With DFT (r2SCAN), we obtain for NiAuIn [Imma] (+1% axial strain in the [010] direction) a longest distance from Ni to its first shell of neighbours of 2.762 Å and a mean transverse strain of -0.342 %.
With vdW-DF-cx, we obtain for O3-LiMoO2 a volume of 9.0 Å³ per atom.
With DFT (PBEsol), we obtain for BaSrCa2Cu [P4/mmm] a formation energy of 0.02 eV per atom.
With WC, we obtain for ordered Cs0.5Na0.5MgAs [P4mm] a calculated smallest direct gap of 0.798 eV.
Calculations on Cu3Ga3SiSe8 [P-4] with RS-DDH yield a calculated smallest direct gap of 1.840 eV.
With DFT (r2SCAN), we obtain for Ti4CN [Cmmm] a density of states within about 0.4 eV of the Fermi level of 0.534 states/eV per atom and a highest zone-centre vibration of the computed cell of 689.6 cm⁻¹.
Calculations on AuPbAs [P3m1] (cell parameters taken from AuSbAs) with DFT (PBEsol) yield a density of states within about 0.2 eV of the Fermi level of 0.459 states/eV per atom.
Calculations on half-Heusler TiPtGe (+2% axial strain in the [001] direction) with WC yield a volume of 17.6 Å³ per atom.
Calculations on β-WSnO4 with DFT (PBEsol) (remark: without LO-TO splitting) yield a highest zone-center phonon of 952 cm⁻¹. Experiment gives it a highest zone-centre phonon of 955.8 cm⁻¹ (Raman and infrared spectroscopy).
With PET-OMat-S (machine-learned potential), we obtain for ordered Ta0.5Nb0.5P [Pmm2] a volume of 16.0 Å³ per atom.
Calculations on Ga3AlP4 [Pmm2] (on the lattice of Ga3AlAs4) with SCAN0 yield a calculated band gap of 2.85 eV.
Calculations on LiInS2 [P-4m2] with DFT (PBEsol) (remark: without LO-TO splitting) yield a highest zone-center phonon of 380 cm⁻¹. As measured, LiInS2 (Pna21) has a highest zone-centre phonon of 400.4 cm⁻¹ (single crystal, polarized infrared reflectivity fit).
Calculations on RbMgCl3 [Pm-3m] (ε_biax = -1% in the (110) plane) with PBEsol+D3 yield a volume of 24.0 Å³ per atom. In the lab, unstrained RbMgCl3 (P63/mmc) shows a volume of 25.54 Å³/atom (diffraction).
With DFT (PBEsol), we obtain for BaSrScAsO6 [F-43m] an electron effective mass of 0.56 electron masses.
With SCAN, we obtain for TiN a density of states within about 0.4 eV of the Fermi level of 0.412 states/eV per atom.
With PBEsol+SOC, we obtain for Sr2CoO2Cl2 [I4/mmm] a density of states within about 0.2 eV of the Fermi level of 0.473 states/eV per atom, a largest spin moment on one atom of 2.087 μB and a largest orbital moment on one atom, in size of 0.105 μB.
With hybrid DFT (HSE06), we obtain for BeCdHgTe3 [P3m1] a calculated band gap of 1.34 eV.
Calculations on rock-salt ScN [Fm-3m] (+3% uniaxial strain along [111]) with DFT (r2SCAN) yield a calculated band gap of 0.28 eV. In the lab, unstrained ScN (Fm-3m) shows a band gap of 0.9 eV.
Calculations on TaNb2Si3C6 [P3m1] with DFT (r2SCAN) yield a formation energy of -0.05 eV per atom.
Calculations on SnGe7As8Se8 [P2] with PET-OMat-S+D3(BJ) (machine-learned potential) yield a bulk modulus of 26 GPa.
Calculations on Hf2GaC [R-3m] (cell parameters taken from Ti2GaC) with DFT (r2SCAN) yield a calculated band gap of 0.00 eV.
With DSH, we obtain for Ba3Sc2O6 [I4/mmm] a calculated band gap of 4.88 eV.
Calculations on Hf3SnC [Pm-3m] with DFT (r2SCAN) yield a volume of 18.2 Å³ per atom.
Calculations on 2H-AgGaO2 with DFT (LDA) (remark: doubtful: it includes the strain energy of another functional's geometry) yield a formation energy of -1.50 eV per atom.